Simulation summary

We ran DFT-HSE06 on Mg3HgZnS5 (space group R3m, #160) and found that its enthalpy of formation is -1.15 eV/atom.
We ran OFR2 on Co2B (dicobalt boride) (space group Pnma, #62) and found that its net magnetization is 0.50 Bohr magnetons per atom. In experiments on Co2B (Al2Cu type, I4/mcm), the saturation moment per atom is 0.507 μB (bulk magnetic measurements).
When InAlPSb (space group Pmc21, #26) is calculated with DFT-r2SCAN, the volume per atom is 27.1 Å³ per atom.
We ran rSCAN on Li2MgC2O6 (space group R-3, #148) and found that its volume per atom is 9.0 Å³ per atom.
When InAl4NSb4 (space group R3m, #160) is calculated with PET-OMat-S (machine-learned potential) (remark: without LO-TO splitting), the maximum zone-center phonon frequency (no LO-TO splitting) is 688 cm⁻¹.
When Co2In3 (space group P-3m1, #164) is calculated with PET-OMat-S (machine-learned potential), the VRH shear modulus G is 47.18 GPa, the VRH Young's modulus is 121.8 GPa, the second-order elastic constant C11 is 153.5 GPa, the second-order elastic constant C12 is 74.53 GPa, the second-order elastic constant C13 is 55.97 GPa and the second-order elastic constant C33 is 194.4 GPa.
We ran PET-OMat-S (machine-learned potential) on Fe7Ge (space group I4/mmm, #139) and found that its VRH shear modulus G is 70.44 GPa, its VRH Young's modulus is 180.2 GPa, its second-order elastic constant C11 is 252.8 GPa, its second-order elastic constant C12 is 41.30 GPa, its second-order elastic constant C13 is 113.4 GPa and its second-order elastic constant C33 is 182.3 GPa.
We ran DFT-PBEsol on Ba2NiI (space group P21/m, #11) and found that its density ρ is 5.286 g/cc, its mean nearest-neighbour distance is 2.986 Å, its lattice constant a is 6.952 Å, its b-axis lattice constant is 4.378 Å, its c is 9.611 Å and its conventional unit cell angle β is 98.67 degrees.
We ran DFT-PBEsol on Li4RhAg3 (space group R-3m, #166) and found that its second-order elastic constant C33 is 123.2 GPa, its second-order elastic constant C44 is 17.21 GPa, its Hill-averaged Poisson ratio is 0.366, its polycrystalline longitudinal sound velocity is 3.611 km/s, its aggregate shear-wave velocity V_S is 1.661 km/s and its Debye temperature from elastic wave velocities is 232.0 K.
When AlB2N3 (space group C2/m) (at 0.5 GPa) is calculated with rev-vdW-DF2, the CBM effective mass is 0.64 m_0.
When KCO2H (space group Cmcm, #63) (under biaxial strain of +2% in the (100) plane) is calculated with DFT-HSE06, the calculated minimum direct band gap is 6.150 eV, the median of the energy distribution of optical transitions is 14.59 eV, the strain energy E_s is 0.753 meV per atom and the mean in-plane stress (negative in compression) is 0.630 GPa.
We ran HSE03 on CaF2 (space group Fm-3m) (+3% biaxial strain in the (110) plane) and found that its calculated minimum direct band gap is 9.008 eV and its hole eff. mass (directional harmonic avg.) is 1.976 m_0. When unstrained CaF2 (Fm-3m) is measured, the smallest direct gap is 12.1 eV (far-UV reflectance).
We ran DFT-r2SCAN on Fe3Co2Al3 (space group R3m, #160) (under an applied pressure of 6 GPa) (remark: doubtful) and found that its net magnetization is 0.50 Bohr magnetons per atom.
We ran SevenNet-l3i5 (machine-learned potential) on WNi7 (space group Fm-3m, #225) and found that its B_0 is 227 GPa.
When Ta2V3W (space group R-3m, #166) (under biaxial strain of -2% in the (11-20) plane) is calculated with DFT-r2SCAN, the perpendicular strain ε_⊥ along the (11-20) normal is 1.965 %.
When FeB (space group Pnma) (spins parallel) is calculated with DFT-PBEsol, the lattice constant a is 5.315 Å, the b-axis lattice constant is 2.941 Å, the c is 3.958 Å, the density ρ is 7.157 g/cc and the mean nearest-neighbour distance is 1.955 Å. Experiment gives FeB (Pnma) a = 5.501, b = 2.948, c = 4.06 Å (powder X-ray diffraction, on the paper's own axes) and a density of 6.75 g/cm³.
We ran Stillinger-Weber (force field) on Zn8SSe2Te5 (space group Pmm2, #25) (remark: without LO-TO splitting) and found that its maximum zone-center phonon frequency (no LO-TO splitting) is 413 cm⁻¹.
We ran PET-OMat-S (machine-learned potential) on In6S7 (hexaindium heptasulfide) (space group P21/m, #11) and found that its volume per atom is 24.1 Å³ per atom. As measured, In6S7 (P21/m) has a volume of 22.86 Å³/atom (diffraction).
When OsRuRh8 (space group P2/m, #10) (under biaxial strain of -3% in the (100) plane) is calculated with DFT-PBEsol, the strain energy E_s is 56.75 meV per atom and the mean in-plane stress (negative in compression) is -23.99 GPa.
When HfZr4N5 (space group I4/mmm, #139) is calculated with DFT-r2SCAN, the volume per atom is 12.0 Å³ per atom.
We ran DFT-PBEsol on Sr2AuGa (space group Amm2, #38) and found that its B_0 is 35 GPa.
When Cu2CoSn (space group F-43m, #216) is calculated with AM05, the density of states N(E) averaged over approximately E_F ± 0.2 eV is 0.702 states/eV per atom and the average v_F is 4.594 10⁵ m/s.
We ran HSEsol on Al4As3Sb (space group R3m, #160) (under uniaxial strain of -2% in the [0001] direction) and found that its calculated bandgap energy is 1.25 eV.
We ran DFT-PBEsol on Ni5Ag3In4 (space group P3m1) (+1.5% uniaxial strain along [11-20]) (remark: doubtful) and found that its strain energy E_s is 0.036 meV per atom.